{"formula": "Cu2HgBrCl2I", "sg": "P1", "case": "+0.8% biaxial strain in the (001) plane", "xc": "GFN1-xTB (tight binding)", "mean atomic volume [Å^3/atom]": 28.5}
{"formula": "ordered Mn2In0.5Al0.5", "sg": "Cmmm", "xc": "HSE06", "remark": "doubtful: it relaxed to a cell whose proportions differ from the given one's by over 8%", "mean atomic volume [Å^3/atom]": 12.4}
{"formula": "F6KNaSn", "sg": "P312", "xc": "HSE06", "mean atomic volume [Å^3/atom]": 17.9, "measured": "F6KNaSn (Pna21): volume 15.98 Å³/atom (diffraction)"}
{"formula": "Au3RbSi", "sg": "R3m", "case": "+0.5% biaxial strain parallel to (11-20)", "xc": "HSE06", "mean atomic volume [Å^3/atom]": 23.8}
{"formula": "As2Cd2PSbSn2", "sg": "C2", "xc": "r2SCAN", "mean atomic volume [Å^3/atom]": 29.1}
{"formula": "Al2Cu4HfTi", "sg": "P-6m2", "xc": "PET-OMat-S (machine-learned potential)", "mean atomic volume [Å^3/atom]": 14.7}
{"formula": "K4Sb2Zn", "sg": "R-3m", "case": "+1% biaxial strain parallel to (10-10)", "xc": "r²SCAN+D4", "mean atomic volume [Å^3/atom]": 42.9}
{"formula": "AgBiOTe", "sg": "Cmme", "case": "P = 1.5 GPa", "xc": "MACE-MPA-0 (machine-learned potential)", "mean atomic volume [Å^3/atom]": 22.0}
{"formula": "B2 RuV", "case": "-3% biaxial strain parallel to (111)", "xc": "r2SCAN", "mean atomic volume [Å^3/atom]": 12.9, "measured": "unstrained RuV (Pm-3m): volume 13.37 Å³/atom (diffraction)"}
{"formula": "beta-AuSe", "sg": "C2/m", "case": "uniaxial [001] strain of +1%", "xc": "r²SCAN+D3(BJ)-ATM+SOC", "mean atomic volume [Å^3/atom]": 23.9, "measured": "unstrained AuSe (C2/m): volume 23.02 Å³/atom (diffraction)"}
{"formula": "BaIrGe", "sg": "P4/nmm", "case": "+1.5% biaxial strain in the (001) plane", "xc": "r2SCAN", "remark": "doubtful: it relaxed to a cell whose proportions differ from the given one's by over 8%", "mean atomic volume [Å^3/atom]": 30.0}
{"formula": "Mo3Nb5", "sg": "Pmm2", "xc": "r2SCAN", "mean atomic volume [Å^3/atom]": 17.0}